DFT results

When Li5NbO5 [C2/m] is calculated with GGA-PBEsol, the ΔE_f is -2.3 eV/atom.
We ran GGA-PBEsol on Zn₂Cd₂S₃Se [No. 156] (biaxially strained by +3% in the (0001) plane) (remark: without LO-TO splitting) and found that its highest-frequency Γ mode without LO–TO splitting is 322 cm⁻¹.
When HfO₂ [No. 137] is calculated with GGA-PBEsol, the density ρ is 10.67 g/cm^3, the mean distance to the closest neighbouring atom is 2.075 Å, the unit-cell parameter a is 3.570 Å, the c-axis length is 5.141 Å and the minimum distance from Hf to any other atom is 2.075 Å. As measured, HfO2 (phase not stated) has a density of 10.2 g/cm³.
We ran LDA+SOC on Sn₈Ag₅Au₃ [No. 6] and found that its average DOS within approximately ±0.4 eV of the Fermi level is 0.349 states/eV per atom.
When BaGeP2O8 [C2/m] (on the lattice of BaMoP2O8) is calculated with GGA-PBEsol, the mean distance to the closest neighbouring atom is 1.687 Å and the mean distance d_avg of the 6 nearest atoms from the Ge site is 1.908 Å.
When W₂Nb₂Se₇Te [No. 8] (biaxially strained by -3% in the (100) plane) is calculated with LDA (remark: doubtful), the average DOS within approximately ±0.4 eV of the Fermi level is 0.511 states/eV per atom.
We ran GGA-PBE on AlScO₃ [No. 8] (remark: doubtful) and found that its harmonic mean of the directional hole effective masses is 1.842 m_e.
We ran PET-OMat-S (machine-learned potential) on Al₄SbPAs₂ [No. 6] and found that its lowest zone-centre optic mode frequency (negative when imaginary) is 50.98 cm⁻¹.
We ran PET-MAD-S 1.6 (machine-learned potential) on cubic perovskite SnSrO₃ and found that its volume per atom is 13 Å³/atom. In experiments on SnSrO3 (Pnma), the volume is 13.13 Å³/atom (diffraction).
When Al₂Ga₂InAs₅ [No. 119] is calculated with GGA-PBE, the computed smallest valence-to-conduction band gap at the same k-point is 0.669 eV.
We ran PW91 on a sheet of PtSSe (+1% biaxial strain in its plane) (remark: doubtful) and found that its EA is 4.9 eV.
When zincblende CuCl is calculated with GFN1-xTB (tight binding), the Poisson's ratio (Voigt–Reuss–Hill average) is 0.401, the longitudinal wave speed c_L in a polycrystal is 4.409 km/s, the transverse elastic wave velocity in the polycrystal is 1.789 km/s and the Debye temperature from elastic constants is 219.0 K. In the lab, CuCl (F-43m) shows a Poisson's ratio of 0.396 (zincblende, Hill average from single-crystal stiffnesses, ultrasonic pulse), a longitudinal speed of sound of 3.512 km/s (zincblende, Hill average from single-crystal stiffnesses, ultrasonic pulse), a transverse speed of sound of 1.456 km/s (zincblende, Hill average from single-crystal stiffnesses, ultrasonic pulse) and a Debye temperature of 179.3 K (calorimetric, heat capacity at 2-16 K extrapolated to 0 K).